Computed values

Formula & Space group & Case & Theory & Calculated bandgap energy [eV] & observed \\
\hline
(100) Ag7Cu2 surface & P-1 & 19.2 Å film & HISS & 0.0 & - \\
(11-20) Al5P2As2Sb surface & R3m & 8.0 Å film & TASK & 1.6 & - \\
(110) SnAu surface & Pm-3m & 12.3 Å film & HSE06 & 0.0 & bulk SnAu (B8_1, P63/mmc): band gap = 0 eV (a metal, no gap) \\
KLiCu2Br4 & I222 & - & r2SCAN & 2.3 & - \\
(100) CaAlSiN3 surface & P21 & 14.7 Å film & HSE06 & 3.3 & bulk CaAlSiN3 (alloy, Cmc21): band gap = 5.0 eV \\
(101) MgTi surface & P4/nmm & 13.7 Å film & HSE06 & 0.0 & - \\
RbScTe2 & R-3m & - & HSE06 & 1.6 & - \\
(010) ZnGePAs surface & Cc & 15.7 Å film & HSE06 & 1.2 & - \\
(110) fluorite-type RaF2 surface & - & 4.5 Å film & r2SCAN & 6.2 & - \\
(100) LaPdSn2 surface & Cmcm & 4.5 Å film & HISS & 0.0 & - \\
W4B3 & - & (010) film, about 8 Å thick, with Cr for the outermost W & HSE06 & 0.0 & - \\
Cs3BAs2 & C2/c & - & MN12-SX & 1.4 & Cs3BAs2 (monoclinic): band gap = 1.8 eV (single crystal) \\
(110) VAu3 surface & P4/nmm & 11.0 Å film & PBEsol & 0.0 & - \\
(110) BaPt2Sb2 surface & C2/m & 4.8 Å film & vdW-DF2 & 0.0 & bulk BaPt2Sb2 (monoclinic variant of CaBe2Ge2 type, C2/m): band gap = 0 eV (a metal, no gap) \\
LuScO3 & Pnma & (100) surface, 5.6 Å film & PBEsol & 3.0 & - \\
(11-20) RbLi2YCl6 surface & R-3 & 6.5 Å film & r2SCAN & 5.1 & - \\
(110) LaTaN2O surface & Pmc21 & 9.9 Å film & PBEsol & 1.8 & bulk LaTaN2O (phase not stated): optical gap = 2.0 eV (powder, diffuse reflectance onset) \\
SrCaMg2Co2Ga4 & P4/mmm & - & HISS & 0.0 & - \\
(11-20) PdNiAuIn2 surface & P3m1 & 6.5 Å film & HISS & 0.0 & - \\
(100) HfMn2P2 surface & I4/mmm & 5.7 Å film & HSE06 & 0.0 & - \\
(100) ScPd7Ge2 surface & I4/mmm & 6.0 Å film & HSE06 & 0.0 & - \\
(010) RuPSe surface & P21/c & 5.9 Å film & r2SCAN & 0.3 & - \\
Ba3As & R-3m & - & HSE06 & 0.0 & - \\
(100) TbNi2Si2 surface & I4/mmm & 5.9 Å film & PBEsol & 0.0 & - \\
ScCu3Ga2 & P63/mmc & (10-10) surface, 3.6 Å film & PBEsol & 0.0 & - \\
hexagonal diamond Si & - & - & GFN1-xTB (tight binding) & 0.5 & band gap = 1.2 eV (4-layer polytype, optical transmission) \\
(10-10) Sc2Rh4ZnSn surface & R-3m & 6.4 Å film & r2SCAN+rVV10 & 0.0 & - \\
GaLuO3 & Cmcm & - & r2SCAN & 4.1 & - \\
Pb4CdS3Se2 & I4mm & - & r2SCAN & 0.5 & - \\
Ti3Pt2Ni & P21/m & - & HSE06 & 0.0 & - \\
(101) Ti2Ge surface & I4/mcm & 7.8 Å film & LDA & 0.0 & - \\
(100) wurtzite-derived Mg2SbN3 surface & - & 5.1 Å film & HSE12 & 2.8 & - \\